Simulation summary

Q: What does DFT-PBEsol give for AlAs₃In₂ in Imm2?
A: The mean atomic volume is 26 Å³/atom.

Task: estimate the DFT-r2SCAN result for HfTi3Mo2Pt2 in I4mm.
Answer: mean atomic volume 16 Å³/atom

Q: What does MS1 give for GePdPt in P6₃mc?
A: The mean atomic volume is 16 Å³/atom.

Task: estimate the HSEsol result for CNZr₂ in Pnnm.
Answer: mean atomic volume 12 Å³/atom

In experiments on Ta2C (P-3m1), the volume is 13.77 Å³/atom (293 K, diffraction).
Task: estimate the DFT (LDA) result for Ta2C in R-3m.
Answer: mean atomic volume 14 Å³/atom

As measured, unstrained BN (F-43m) has a volume of 5.91 Å³/atom (diffraction).
Q: What does PBEsol+D3 give for zinc-blende boron nitride (+3.6% uniaxial strain along [001])?
A: The mean atomic volume is 6 Å³/atom.

Q: What does SevenNet-0+D3(BJ) (machine-learned potential) give for Sb₂SiZn in I-42d (+1% biaxial strain in the (100) plane)?
A: The mean atomic volume is 27 Å³/atom.

Measurements on unstrained Ba2O9V3 (P21) find a volume of 14.70 Å³/atom (diffraction).
Q: What does DFT-HSE06 give for Ba₂O₉V₃ in P2₁ (+2.25% uniaxial strain along [001])?
A: The mean atomic volume is 15 Å³/atom.

Task: estimate the MACE-MPA-0 (machine-learned potential) result for AuCoIn₃ in P3m1 (at 3 GPa).
Answer: mean atomic volume 19 Å³/atom

Q: What does PET-OMat-S (machine-learned potential) give for Al₂Ga₂P₃Sb in C2 (at 6 GPa)?
A: The mean atomic volume is 21 Å³/atom.

Task: estimate the DFT-PBEsol result for AlInN₂ in R-3m (+2.4% biaxial strain in the (0001) plane).
Answer: mean atomic volume 11 Å³/atom

Task: estimate the DFT-PBEsol result for MoCrN in P4/nmm.
Answer: mean atomic volume 10 Å³/atom

Q: What does MACE-MPA-0 (machine-learned potential) give for CsBr₃ (cesium tribromide) in R-3m?
A: The mean atomic volume is 42 Å³/atom.

Experiment gives YTaO4 (P2/c) a volume of 12.21 Å³/atom (diffraction).
Q: What does DFT-HSE06 give for M-type yttrium tantalate?
A: The mean atomic volume is 12 Å³/atom.

Q: What does DFT-HSE06 give for Ge5Si2C in Cmm2?
A: The mean atomic volume is 19 Å³/atom.

Q: What does DFT (LDA) give for Pb₄SnTe₅ in C2/m?
A: The mean atomic volume is 32 Å³/atom.